DFT results

[MEAM (force field)] Cu3Ni [I4/mmm], [100] axis strained uniaxially by +2%: elastic strain energy = 1.328 meV per atom, uniaxial normal stress (compression negative) = 1.883 GPa
[PBE] K2MoO6Ti [P4/mmm], 10 GPa: volume = 11.7 Å³/atom
[r2SCAN+D3(BJ)] HfN5Ti4 [R-3m]: density of states within about 0.2 eV of the Fermi energy = 0.406 states/eV per atom
[rigid-ion Morse (force field)] Ba2O6SnTi [P4/mmm], biaxially strained by -0.75% in the (110) plane: elastic strain energy = 1.570 meV per atom, average in-plane normal stress (+ tensile, − compressive) = -2.525 GPa
[PBE] CPbSeSi [R3m], 2 GPa (remark: doubtful): electron effective mass m* = 0.16 m₀
[PBE] CrN3Sr3 [P6_3/m], [1-100] axis strained uniaxially by +3%: lattice parameter a = 8.000 angstrom, length of lattice vector c = 5.190 angstrom, mass density = 4.181 g cm⁻³, ⟨dNN⟩ = 2.124 angstrom, shortest Cr nearest-neighbour distance = 1.723 angstrom, longest Cr–neighbour distance in the first coordination sphere = 1.728 angstrom [observed: unstrained CrN3Sr3 (P63/m): a = 7.724, c = 5.249 Å (single crystal, single-crystal X-ray diffraction)]
[PBE] HfMgO7Si2 [C2], [010] axis strained uniaxially by +3%: computed VBM–CBM gap = 4.67 eV
[PET-OMat-S (machine-learned potential)] Al3B5Sb8 [Imm2] (remark: doubtful: it includes the strain energy of another functional's geometry): formation energy per atom = 0.59 eV atom⁻¹
[MACE-MPA-0 (machine-learned potential)] NaLaMn2O6 [P4/mmm], -0.8% uniaxial strain along [110] (remark: not the ground state): volume = 11.4 Å³/atom
[PBEsol] As2O6Pd [P-31m]: density of states within about 0.2 eV of the Fermi energy = 0.430 states/eV per atom, second-order elastic constant C11 = 325.4 GPa, second-order elastic constant C12 = 175.9 GPa, second-order elastic constant C13 = 98.99 GPa, second-order elastic constant C33 = 196.2 GPa, second-order elastic constant C44 = 5.37 GPa
[GFN1-xTB (tight binding)] As2In3P [P3m1]: second-order elastic constant C44 = 13.78 GPa, ν_VRH = 0.373, Vickers hardness (empirical model) = 2.407 GPa, polycrystalline longitudinal sound velocity = 3.861 km/s, transverse elastic wave velocity in the polycrystal = 1.737 km/s, ΘD (elastic) = 193.2 K
[PET-OMat-S (machine-learned potential)] PdNi3Si4 [Pm]: bulk modulus = 158 GPa